Simulation summary

Task: estimate the revPBE+D3 result for ordered scheelite-type bismuth iron molybdate (remark: D3 may have made this false).
Answer: spin moment of Fe 3.59 μB

Q: What does r2SCAN meta-GGA give for magnetoplumbite (lead hexaferrite)?
A: The spin moment of Fe is 3.82 μB and the spin moment of O is 0.42 μB.

Q: What does DFT-LDA give for M-type hexaferrite BaFe12O19?
A: The spin moment of Fe is 2.88 μB and the spin moment of O is 0.07 μB.
Experimentally, BaFe12O19 (P63/mmc) has an ordered moment of 4.27 μB (single crystal, for Fe, 4 K, single-crystal neutron diffraction).

Task: estimate the r²SCAN0 result for hedenbergite (FeCaSi2O6).
Answer: spin moment of Fe 3.52 μB

Task: estimate the r2SCAN meta-GGA result for chromite (FeCr2O4).
Answer: spin moment of Fe 3.24 μB and spin moment of Cr 2.42 μB

Q: What does revPBE give for wüstite (iron(II) oxide)?
A: The spin moment of Fe is 3.37 μB.
When it is measured, the ordered moment is 4.03 μB (for Fe, for the composition Fe₀.₉₉O, at 8 K, by neutron diffraction, on a powder).

Q: What does revPBE give for PbFeO4B (space group Pnma, orthorhombic)?
A: The spin moment of Fe is 3.59 μB.

Q: What does vdW-DF-cx give for Fe2BP3O12 (space group P63/m, hexagonal)?
A: The spin moment of Fe is 3.75 μB.

Q: What does vdW-DF-cx give for iron oxychloride (FeOCl) (space group Pmmn, orthorhombic)?
A: The spin moment of Fe is 3.36 μB.

Q: What does r2SCAN meta-GGA give for FeLa4Sb2Se10 (space group Pbcm, orthorhombic)?
A: The spin moment of Fe is 3.25 μB.

Q: What does r2SCAN meta-GGA give for FeK2Ge3Se8 (space group P21, monoclinic)?
A: The spin moment of Fe is 3.33 μB.

Q: What does vdW-DF-cx give for R-phase bismuth ferrite?
A: The spin moment of Fe is 3.44 μB.
As measured, it has an ordered moment of 3.8 μB (for Fe, approximate).

Q: What does LAK give for delafossite cuprous ferrite?
A: The spin moment of Fe is 3.96 μB.
As measured, CuFeO2 (R-3m) has an ordered moment of 4.4 μB (for Fe, by neutron diffraction).

Q: What does revPBE+D3 give for Y3Fe5O12 (space group Ia-3d)?
A: The spin moment of Fe is 3.56 μB.
In experiments on it, the ordered moment is 3.75 μB (garnet, for Fe, octahedral (a) site, polarized neutron diffraction).

Task: estimate the HSE06+D3 result for awaruite (Ni3Fe).
Answer: spin moment of Fe 3.52 μB and spin moment of Ni 0.99 μB
In the lab, it shows an ordered moment of 2.99 μB (Cu3Au type, for Fe, ordered state) and an ordered moment of 0.62 μB (for Ni, neutron diffraction).

Task: estimate the BEEF-vdW result for pyrite iron disulfide (space group Pa-3, cubic).
Answer: spin moment of Fe 0.00 μB